{"formula": "Zr5UC6", "sg": "C2/m, monoclinic", "xc": "DFT (r2SCAN)", "G [GPa]": 155, "Young's modulus [GPa]": 379}
{"formula": "thiospinel Ti2CuS4", "sg": "Fd-3m, cubic", "xc": "Meep, on r2SCAN", "248 nm extinction ratio as a wire-grid polarizer [dB]": 30.7, "248 nm transmittance as a wire-grid polarizer [%]": 44}
{"formula": "1T-hafnium diselenide", "sg": "P-3m1, trigonal", "xc": "rev-vdW-DF2", "ρ [g/cm³]": 7.48, "E_compound − E_competing phases [meV/atom]": -164, "measured": "density = 7.46 g/cm³"}
{"formula": "Au2SiF8", "sg": "P-1, triclinic", "xc": "r2SCAN+rVV10", "lattice thermal conductivity κa at 300 K from r2SCAN BTE calculations [W/m-K]": 3.61, "phonon thermal conductivity along b at 300 K from r²SCAN Boltzmann transport calculations [W/m-K]": 1.94, "lattice thermal conductivity κL in the c direction at 300 K from the phonon BTE with the r2SCAN functional [W/m-K]": 2.58, "phonon mean-free-path at a normalised accumulated thermal conductivity of 0.5 at 300 K (Peierls–Boltzmann equation, r²SCAN) [nm]": 12.2, "average lattice thermal conductivity κL at 300 K without isotope scattering (Boltzmann transport equation, r2SCAN) [W/m-K]": 2.84, "proportion of heat-carrying phonon scattering due to four-phonon interactions in an r2SCAN BTE calculation at 300 K [%]": 21.2}
{"formula": "barium bismuth tantalate", "sg": "Fmm2, orthorhombic", "xc": "r2SCAN with the gap of HSE06, with independent particles", "extinction coefficient k of the film at 248 nm": 0.13, "film n at 248 nm": 2.91}
{"formula": "CuYPbS3", "sg": "Pnma, orthorhombic", "xc": "hybrid DFT (HSE06)", "theoretical bandgap [eV]": 2.5}
{"formula": "UAlGe2", "sg": "P4/mmm", "xc": "revTPSS", "formation enthalpy [eV atom⁻¹]": -0.4}
{"formula": "GaCuTeS", "sg": "I212121, orthorhombic", "xc": "HSEsol", "static dielectric constant": 10}
{"formula": "Sn2Cu2Sr", "sg": "C2/m, monoclinic", "xc": "r2SCAN+rVV10", "ωp (E ∥ a) [eV]": 5.41, "intraband plasma frequency for b-axis polarisation [eV]": 5.11, "plasma frequency for light polarized along c [eV]": 4.34, "max. eigenvalue of the ωp tensor [eV]": 5.42}
{"formula": "VLi2F4", "sg": "Imma, orthorhombic", "xc": "r2SCAN+U", "ρ [g/cm³]": 3.16, "E_compound − E_competing phases [meV/atom]": 28}
{"formula": "MnTi3", "sg": "Immm, orthorhombic", "xc": "r2SCAN+DMFT at 600 K with a fixed double counting", "relative change in resistivity for a tenfold reduction in the assumed scattering rate [%]": 88}
{"formula": "bcc iron", "xc": "r2SCAN+rVV10, with independent particles", "extinction coefficient k of the film at 365 nm": 2.78, "film n at 365 nm": 3.15}
{"formula": "(111) NiCa8 surface", "sg": "Fm-3m, cubic", "case": "non-spin-polarized", "xc": "DFT (r2SCAN)", "work function Φ [eV]": 2.9}
{"formula": "cesium tetrafluoroaluminate", "sg": "P-62m, hexagonal", "xc": "DFT (r2SCAN)", "lattice thermal conductivity κa at 300 K from r2SCAN BTE calculations [W/m-K]": 0.60, "phonon thermal conductivity along b at 300 K from r²SCAN Boltzmann transport calculations [W/m-K]": 0.60, "lattice thermal conductivity κL in the c direction at 300 K from the phonon BTE with the r2SCAN functional [W/m-K]": 4.21, "phonon mean-free-path at a normalised accumulated thermal conductivity of 0.5 at 300 K (Peierls–Boltzmann equation, r²SCAN) [nm]": 3.1, "average lattice thermal conductivity κL at 300 K without isotope scattering (Boltzmann transport equation, r2SCAN) [W/m-K]": 1.80, "proportion of heat-carrying phonon scattering due to four-phonon interactions in an r2SCAN BTE calculation at 300 K [%]": 12.0}
{"formula": "PdBiSe", "sg": "P213, cubic", "case": "gap: HSE06", "xc": "Meep, on PBEsol", "mask-induced best-focus difference between two pitches [nm]": 7.8, "dense L/S contrast of the mask [%]": 95.0}
{"formula": "Al5Sb3Te3", "sg": "Cm, monoclinic", "xc": "DFT (r2SCAN)", "remark": "without LO-TO splitting", "highest-frequency Γ mode without LO–TO splitting [cm^-1]": 343}
{"formula": "ZnBe3Ta2", "sg": "P63/mmc, hexagonal", "xc": "r2SCAN+rVV10", "compression modulus [GPa]": 175}
{"formula": "Fe5Ir", "sg": "Cmmm", "xc": "DFT (r2SCAN)", "compression modulus [GPa]": 202}
{"formula": "spinel cadmium ferrite", "sg": "Fd-3m, cubic", "xc": "Boltzmann equation in r2SCAN+U", "remark": "without scattering by spins", "lattice thermal conductivity anisotropy κ_max/κ_min at 300 K (r2SCAN+U, BTE)": 1.00, "minimum over directions of the lattice thermal conductivity κl at 300 K from Boltzmann transport using r2SCAN with a Hubbard U correction [W/m-K]": 10.10, "average lattice thermal conductivity at 300 K from the Boltzmann transport equation with r2SCAN+U [W/m-K]": 10.10}
{"formula": "GeP2S6", "sg": "R3, rhombohedral", "xc": "r2SCAN+rVV10", "mean atomic volume [Å³ per atom]": 21}
{"formula": "Co4Fe5", "sg": "I4/mmm, tetragonal", "xc": "DFT (r2SCAN)", "G [GPa]": 112, "Young's modulus [GPa]": 282}
{"formula": "Pt3CaGe", "sg": "P4/nmm, tetragonal", "xc": "r2SCAN+rVV10", "formation enthalpy [eV atom⁻¹]": -0.8}
{"formula": "orthorhombic TiGd2O5", "xc": "Meep, on r2SCAN+U with the gap of HSE06", "248 nm extinction ratio as a wire-grid polarizer [dB]": 0.2, "248 nm transmittance as a wire-grid polarizer [%]": 99}
{"formula": "epsilon-lutetium sulfide", "xc": "hybrid DFT (HSE06)", "formation enthalpy [eV atom⁻¹]": -2.2}
{"formula": "ScAs3S6", "sg": "R-3", "case": "(11-20) surface", "xc": "r2SCAN+rVV10", "surface energy [J m⁻²]": 0.2}
{"formula": "NiSc2", "sg": "Fd-3m, cubic", "xc": "r2SCAN+rVV10, for the best-conducting or the mean polarisation", "remark": "above a zero of ε1 at 1.12 eV that is too damped to count", "energy of the lowest-lying plasmon mode for the most conducting or the mean polarization [eV]": 13.14}
{"formula": "LuAuO2", "sg": "R-3m", "xc": "hybrid DFT (HSE06)", "net magnetization [μB per atom]": 0.0}
{"formula": "La3BiO", "sg": "Pm-3m", "xc": "the Boltzmann equation for a metal (on r2SCAN's electron-phonon coupling, with PBEsol's spin-orbit correction)", "electron λ_mfp (300 K, r2SCAN, any SOC correction applied) [nm]": 1.7, "ρph(300 K) from r2SCAN with any SOC correction [μΩ·cm]": 64.82, "r2SCAN square-wire resistivity ρ (w = 8 nm, T = 300 K, any SOC correction included) [μΩ·cm]": 73.5, "Drude relaxation time at 300 K (r2SCAN, with any spin-orbit correction) [fs]": 3.0, "r2SCAN electrical resistivity anisotropy ratio (max/min, including any SOC correction)": 1.00, "r2SCAN electron-phonon resistivity at 300 K in the lowest-resistivity direction, including any SOC correction [μΩ·cm]": 64.82}
{"formula": "(11-20) Sm-type lithium metal surface", "xc": "r2SCAN+rVV10", "work function Φ [eV]": 3.0, "measured": "Li (Im-3m): work function = 2.9 eV"}
{"formula": "AlInAu", "sg": "F-43m, cubic", "xc": "DFT (r2SCAN)", "compression modulus [GPa]": 97}
{"formula": "LuGa3", "sg": "Pm-3m", "xc": "DFT (r2SCAN)", "formation enthalpy [eV atom⁻¹]": -0.5, "measured": "formation enthalpy = -209 kJ/mol, or -0.541 eV/atom (high-temperature direct synthesis calorimetry)"}
{"formula": "Fe2Bi5O12", "sg": "C2/m, monoclinic", "xc": "DFT (r2SCAN)", "mean atomic volume [Å³ per atom]": 14}